Computed values

## MnFeAl4O8 (space group I-4m2)
PBE+U results
lattice constant a: 5.826 Å
lattice constant c: 8.343 Å

## Al2B3N4P (space group Cm), at 1.5 GPa
rev-vdW-DF2 results
lattice constant a: 22.15 Å
lattice constant b: 2.883 Å
lattice constant c: 3.412 Å
density: 2.647 g/cm³
mean distance to the nearest neighbour: 1.541 Å
shortest distance from B to its first shell of neighbours: 1.391 Å

## IrRhCo2 (space group R-3m)
PBE results
lattice constant a: 2.655 Å
lattice constant c: 25.28 Å
density: 13.33 g/cm³
mean distance to the nearest neighbour: 2.604 Å

## La2Y2Lu2O9 (space group P3m1)
r2SCAN results
lattice constant a: 3.726 Å
lattice constant c: 17.71 Å
density: 7.404 g/cm³
mean distance to the nearest neighbour: 2.300 Å

## Au4PbBi (space group F-43m)
PBE results
lattice constant a: 8.122 Å
density: 14.93 g/cm³
mean distance to the nearest neighbour: 3.036 Å
shortest distance from Au to its first shell of neighbours: 2.870 Å
longest distance from Au to its first shell of neighbours: 2.873 Å

## YNi2B2C (space group I4/mmm), +2% biaxial strain in the (001) plane
PBE results
lattice constant a: 3.615 Å
lattice constant c: 10.18 Å
density: 5.992 g/cm³
mean distance to the nearest neighbour: 1.870 Å
shortest distance from Y to its first shell of neighbours: 2.556 Å
longest distance from Y to its first shell of neighbours: 2.556 Å
measured: unstrained YNi2B2C (I4/mmm): a = 3.52 Å (approximate)

## NbMo (space group Cmm2)
r2SCAN results
lattice constant a: 3.213 Å
lattice constant b: 4.593 Å
lattice constant c: 13.58 Å
density: 9.385 g/cm³
mean distance to the nearest neighbour: 2.738 Å
shortest distance from Mo to another atom: 2.682 Å

## Ba2CaTi3O9 (space group P4/mmm)
PBE results
lattice constant a: 3.981 Å
lattice constant c: 11.93 Å
density: 5.287 g/cm³
mean distance to the nearest neighbour: 2.136 Å
shortest distance from Ba to its first shell of neighbours: 2.815 Å
longest distance from Ba to its first shell of neighbours: 2.876 Å

## Zn5S4Se (space group I-4m2), -1.2% biaxial strain in the (001) plane
r2SCAN results
lattice constant a: 3.805 Å
lattice constant c: 27.57 Å
density: 4.445 g/cm³
mean distance to the nearest neighbour: 2.341 Å
shortest distance from Se to its first shell of neighbours: 2.421 Å
longest distance from Se to its first shell of neighbours: 2.421 Å

## Ti2Cr3AuGa3 (space group P63/mcm)
PBE results
lattice constant a: 7.707 Å
lattice constant c: 5.446 Å

## SrPbAsI (space group R3m)
rev-vdW-DF2 results
lattice constant a: 4.425 Å
lattice constant c: 24.49 Å
density: 5.957 g/cm³
mean distance to the nearest neighbour: 3.075 Å

## RhCo5Al6 (space group P4/mmm)
PBEsol results
lattice constant a: 2.854 Å
lattice constant c: 17.06 Å
density: 6.684 g/cm³
mean distance to the nearest neighbour: 2.459 Å

## In4AlP5 (space group Imm2), -0.8% biaxial strain in the (100) plane
PBE results
lattice constant a: 4.165 Å
lattice constant b: 20.56 Å
lattice constant c: 5.809 Å
density: 4.280 g/cm³
mean distance to the nearest neighbour: 2.488 Å
shortest distance from In to its first shell of neighbours: 2.553 Å

## A15 Ta3Au (space group Pm-3n)
PBEsol results
lattice constant a: 5.176 Å
density: 17.71 g/cm³
mean distance to the nearest neighbour: 2.665 Å
shortest distance from Au to its first shell of neighbours: 2.894 Å
longest distance from Au to its first shell of neighbours: 2.894 Å
measured: a = 5.22 Å (diffraction)

## SnSO4 (tin(II) sulfate) (space group Pnma), at 6 GPa
rVV10 results
lattice constant a: 8.237 Å
lattice constant b: 5.298 Å
lattice constant c: 6.805 Å
density: 4.804 g/cm³
mean distance to the nearest neighbour: 1.657 Å
shortest distance from O to its first shell of neighbours: 1.480 Å
measured: SnSO4 (Pnma): a = 8.799, b = 5.319, c = 7.115 Å (diffraction, on the paper's own axes); SnSO4 (Pnma) at ambient pressure: density 4.15 g/cm³

## MgSiO3 (magnesium metasilicate) (space group Cm), +1.5% biaxial strain in the (100) plane
PBEsol results
lattice constant a: 11.89 Å
lattice constant b: 2.855 Å
lattice constant c: 6.077 Å
density: 3.365 g/cm³
mean distance to the nearest neighbour: 1.750 Å
shortest distance from Mg to its first shell of neighbours: 1.823 Å
measured: unstrained MgSiO3 (enstatite, orthorhombic, Pbca): density 3.21 g/cm³

## Ge3Si2C3 (space group Pm)
PBEsol results
lattice constant a: 4.832 Å
lattice constant b: 3.351 Å
lattice constant c: 6.795 Å
density: 4.680 g/cm³
mean distance to the nearest neighbour: 1.856 Å
β of the conventional cell: 90.22 °

## VCr3Si4 (space group R3), +1.6% biaxial strain in the (0001) plane
PBEsol results
lattice constant a: 6.565 Å
lattice constant c: 7.903 Å
density: 5.393 g/cm³
mean distance to the nearest neighbour: 2.322 Å
shortest distance from Si to its first shell of neighbours: 2.308 Å
longest distance from Si to its first shell of neighbours: 2.901 Å

## HfN (hafnium(III) nitride) (space group P6_3/mmc), -1.5% biaxial strain in the (0001) plane
PBEsol results
lattice constant a: 3.083 Å
lattice constant c: 5.444 Å
density: 14.26 g/cm³
mean distance to the nearest neighbour: 2.241 Å
shortest distance from Hf to its first shell of neighbours: 2.241 Å
longest distance from Hf to its first shell of neighbours: 2.241 Å
measured: unstrained HfN (NaCl type, Fm-3m): density 13.8 g/cm³ (X-ray density)

## Ti3Ta2Nb2N7 (space group R3m)
PBE results
lattice constant a: 3.059 Å
lattice constant c: 53.37 Å
density: 9.092 g/cm³
mean distance to the nearest neighbour: 2.159 Å
shortest distance from Nb to its first shell of neighbours: 2.198 Å
longest distance from Nb to its first shell of neighbours: 2.243 Å

## WPF (space group P-6m2)
PBE+D3(BJ) results
lattice constant a: 2.814 Å
lattice constant c: 12.87 Å
density: 8.798 g/cm³
mean distance to the nearest neighbour: 2.414 Å
shortest distance from P to its first shell of neighbours: 2.523 Å
longest distance from P to its first shell of neighbours: 2.814 Å

## TaNbO5 (space group P1), P1 order with 67% unlike pairs
PBEsol results
lattice constant a: 5.469 Å
lattice constant b: 6.752 Å
lattice constant c: 8.601 Å

## NaLiGe2Ta2O10 (space group C2)
PBEsol results
lattice constant a: 6.619 Å
lattice constant b: 8.977 Å
lattice constant c: 7.383 Å
density: 5.800 g/cm³
mean distance to the nearest neighbour: 1.854 Å
β of the conventional cell: 114.5 °

## Er6Ni2Sn (space group Immm)
PBE results
lattice constant a: 9.192 Å
lattice constant b: 9.579 Å
lattice constant c: 10.07 Å

## LiAuSn2 (space group P-3m1), -1% uniaxial strain along [0001]
r2SCAN results
lattice constant a: 4.389 Å
lattice constant c: 5.389 Å
density: 8.151 g/cm³
mean distance to the nearest neighbour: 2.744 Å
shortest distance from Li to its first shell of neighbours: 2.694 Å
longest distance from Li to its first shell of neighbours: 2.954 Å

## Ti3Ta3Al2C4 (space group P3m1)
r2SCAN results
lattice constant a: 3.105 Å
lattice constant c: 18.71 Å
density: 8.381 g/cm³
mean distance to the nearest neighbour: 2.256 Å

## PbSnSTe (space group C2/m), -0.5% uniaxial strain along [010]
PBE results
lattice constant a: 14.55 Å
lattice constant b: 4.369 Å
lattice constant c: 7.622 Å
density: 6.763 g/cm³
mean distance to the nearest neighbour: 3.016 Å
shortest distance from Sn to its first shell of neighbours: 2.909 Å

## LuEuWC2 (space group Pnma)
PBE+U results
lattice constant a: 6.661 Å
lattice constant b: 5.260 Å
lattice constant c: 10.15 Å

## Sc4In3AlN8 (space group Pm)
r2SCAN results
lattice constant a: 5.534 Å
lattice constant b: 3.200 Å
lattice constant c: 10.58 Å
density: 5.964 g/cm³
mean distance to the nearest neighbour: 2.217 Å
β of the conventional cell: 99.89 °

## HfSiO4 (hafnium(IV) silicate) (space group Cmmm), +2.4% biaxial strain in the (001) plane
PBE results
lattice constant a: 6.530 Å
lattice constant b: 6.737 Å
lattice constant c: 2.939 Å
density: 6.951 g/cm³
mean distance to the nearest neighbour: 1.887 Å
shortest distance from Hf to its first shell of neighbours: 2.055 Å
measured: unstrained HfSiO4 (hafnon, I41/amd): density 6.97 g/cm³ (calculated from X-ray cell, synthetic)

## PtNiGe2 (space group P2_1/m), +1% biaxial strain in the (001) plane
PBE results
lattice constant a: 5.575 Å
lattice constant b: 3.679 Å
lattice constant c: 6.040 Å
density: 10.70 g/cm³
mean distance to the nearest neighbour: 2.427 Å
shortest distance from Ge to its first shell of neighbours: 2.362 Å

## D03 triiron silicide
PBEsol results
lattice constant a: 5.556 Å
density: 7.575 g/cm³
mean distance to the nearest neighbour: 2.406 Å
measured: a = 5.67 Å (gupeiite), density 7.25 g/cm³ (D0_3, from lattice parameters)